{"formula": "Fe2Ni2Ir", "sg": "P2/m, No. 10", "xc": "r2SCAN", "formation energy [eV/atom]": -0.11}
{"formula": "Ir2MnGa", "sg": "R-3m, No. 166", "xc": "r2SCAN", "density [g/cm³]": 14.95, "energy above competing phases [meV/atom]": 182, "cohesive energy [eV/atom]": 5.40, "states at Fermi level [per eV per atom]": 0.50}
{"formula": "MgOs2O6", "sg": "P42/mnm", "case": "(100) surface", "xc": "r2SCAN", "surface energy [J/m2]": 1.54}
{"formula": "Sc2TcO5", "sg": "P-1", "xc": "r2SCAN", "density [g/cm³]": 4.61, "cohesive energy [eV/atom]": 6.47}
{"formula": "NaGaSn7", "sg": "P31", "xc": "r²SCAN+rVV10", "net magnetic moment [μB/atom]": 0.00}
{"formula": "Al3TcO6", "sg": "P2/c, No. 13", "xc": "r2SCAN", "formation energy [eV/atom]": -2.76}
{"formula": "YNbO3", "sg": "Pbcm, No. 57", "xc": "r2SCAN", "net magnetic moment [μB/atom]": 0.00}
{"formula": "Ge3Se7", "sg": "R-3m, No. 166", "xc": "r²SCAN+rVV10", "volume [Å³/atom]": 23.9}
{"formula": "ScAl3C3", "sg": "P63/mmc, No. 194", "xc": "r²SCAN+rVV10", "volume [Å³/atom]": 11.5, "lab value": "volume 11.68 Å³/atom (diffraction)"}
{"formula": "ScNiIr5SnB", "sg": "Imm2", "xc": "r2SCAN", "bulk modulus [GPa]": 252}
{"formula": "molybdenum(V) oxide", "sg": "C2/c, No. 15", "xc": "r²SCAN+U", "largest atomic moment [μB]": 1.51, "magnetisation [T]": 0.00, "lead of parallel spins over the best other order [meV per magnetic atom]": -1}
{"formula": "In2MoO5", "sg": "P21/c, No. 14", "xc": "r²SCAN+U", "formation energy [eV/atom]": -1.91}
{"formula": "NaFeSe2", "sg": "R3, No. 146", "case": "(11-20)-oriented surface", "xc": "r²SCAN+rVV10", "remark": "may be polar", "surface energy [J/m2]": 0.44}
{"formula": "YCo4Al8", "sg": "I4/mmm, No. 139", "xc": "r2SCAN", "shear modulus [GPa]": 92, "Young's modulus [GPa]": 222}
{"formula": "Sr16Ti9Tc7O48", "sg": "Fm-3m, No. 225", "xc": "r²SCAN+U", "density [g/cm³]": 5.60, "energy above competing phases [meV/atom]": 7}
{"formula": "thorium monosilicide", "sg": "Fm-3m, No. 225", "xc": "r²SCAN+rVV10", "shear modulus [GPa]": 45, "Young's modulus [GPa]": 117}